DFT results

Q: What does HSE give for the (100) facet of ordered Cd0.5Hg0.5S (Pna21) (3.6 Å thick)?
A: The theoretical lowest direct band-gap energy E_dir is 2.292 eV.

Task: estimate the HSE result for the zinc arsenide ZnAs2 (P21/c).
Answer: theoretical lowest direct band-gap energy E_dir 0.904 eV
Measurements on it find a band gap of 0.92 eV.

Q: What does HSE give for the (001) facet of indium phosphide InP (P42/mnm) (14.6 Å thick)?
A: The theoretical lowest direct band-gap energy E_dir is 1.469 eV.
In experiments on bulk InP (zincblende, F-43m), the band gap is 1.34 eV (300 K, direct).

Task: estimate the r²SCAN+D3(BJ) result for the (110) surface of Lu2Ge2O7 (C2/m) (10.7 Å film).
Answer: theoretical lowest direct band-gap energy E_dir 4.211 eV

Task: estimate the DFT-LDA result for the (001) facet of tetragonal YNbO4 (10.9 Å thick).
Answer: theoretical lowest direct band-gap energy E_dir 3.913 eV
When bulk YNbO4 (C2/c) is measured, the optical gap is 4.3 eV (luminescence excitation spectrum).

Q: What does HSE06+D3(BJ) give for a sheet of TiGeTe6 (C2/m) (layer count 1)?
A: The theoretical lowest direct band-gap energy E_dir is 0.853 eV and the harmonic average of the effective mass of holes over crystal directions is 0.137 m_e.

Task: estimate the GGA-PBEsol result for the (11-20) facet of ZnCN2 (R-3m) (9.7 Å thick).
Answer: theoretical lowest direct band-gap energy E_dir 2.311 eV

Task: estimate the HSE06+D3 result for a sheet of tin platinum sulfide Sn3PtS8 (P2/m) (2-layer-thick film).
Answer: theoretical lowest direct band-gap energy E_dir 2.630 eV

Q: What does HISS give for ordered HfS1.4Se0.6 (Cm)?
A: The theoretical lowest direct band-gap energy E_dir is 2.059 eV and the harmonic average of the effective mass of holes over crystal directions is 0.469 m_e.

Q: What does LAK give for the (110) surface of LiAlSe2 (I-42d) (10.3 Å film)?
A: The theoretical lowest direct band-gap energy E_dir is 3.374 eV.
Experiment gives bulk LiAlSe2 (Pna21) a band gap of 3.6 eV (powder, optical band gap).

Q: What does HSE give for the (001) facet of roterbärite (CuPdBiSe3) (6.7 Å thick)?
A: The theoretical lowest direct band-gap energy E_dir is 1.613 eV.

Q: What does HSE give for the (001) facet of sodium cadmium arsenide NaCdAs (Pnma) (8.0 Å thick)?
A: The theoretical lowest direct band-gap energy E_dir is 0.661 eV.